Calculated properties

## K2Hg3Pb2S8 [C2]
PET-OMat-S (machine-learned potential) results
incompressibility: 14 GPa

## SnSi$_{2}$CGe$_{2}$ [P3m1, No. 156], uniaxial [0001] strain of -1%
PET-OMat-S (machine-learned potential) results
elastic strain energy: 0.692 meV atom⁻¹
uniaxial tensile stress (negative in compression): -1.134 GPa

## MoSeTe [R3m, No. 160], +3% shear, axes [1$\bar{1}$00] and [0001]
PW91 results
directionally averaged hole effective mass (harmonic mean): 1.031 mₑ

## Sc$_{2}$InGaO$_{6}$ [R3, No. 146], uniaxial [0001] strain of -2%
SevenNet-0 (machine-learned potential) results
volume: 11.7 Å³/atom

## HfTiO4 [Pmmn]
DFT-PBE results
remark: doubtful
directionally averaged hole effective mass (harmonic mean): 1.210 mₑ

## Ni2ZnO4 [I41/a], on the lattice of Cu2ZnO4
HSEsol results
maximum site-projected spin moment: 0.882 Bohr magnetons

## CuGaS2 [Ama2]
DFT (r2SCAN) results
volume: 18.7 Å³/atom
lab value: CuGaS2 (I-42d): volume 18.75 Å³/atom (diffraction)

## CuAlI4, sheet, +0.5% biaxial strain in its plane
MACE-MPA-0 (machine-learned potential) results
minimum optical phonon frequency ω$_{min}$ at the Γ point (imaginary modes negative): -28.50 cm⁻¹

## SnSi$_{4}$C$_{5}$ [R3m, No. 160], biaxial ε$_{∥}$ = +1.5%, (10$\bar{1}$0) plane
GFN1-xTB (tight binding) results
directionally averaged hole effective mass (harmonic mean): 1.130 mₑ
elastic strain energy: 6.969 meV atom⁻¹
mean in-plane stress (negative in compression): 6.242 GPa

## FePtPdNi [Pmmm, No. 47]
DFT-PBEsol results
average DOS within approximately ±0.2 eV of the Fermi level: 0.886 states/eV per atom
average Fermi velocity: 3.210 10⁵ m/s
spin polarization near the Fermi level: -53.87 %
maximum site-projected spin moment: 3.124 Bohr magnetons

## Ni$_{2}$InBi [P4mm, No. 99], under an applied pressure of 4 GPa
DFT (r2SCAN) results
average DOS within approximately ±0.2 eV of the Fermi level: 0.400 states/eV per atom
average Fermi velocity: 5.553 10⁵ m/s

## tin(IV) sulfide (SnS$_{2}$) [P4$_{2}$/mnm, No. 136]
PET-OMat-S (machine-learned potential) results
volume: 24.4 Å³/atom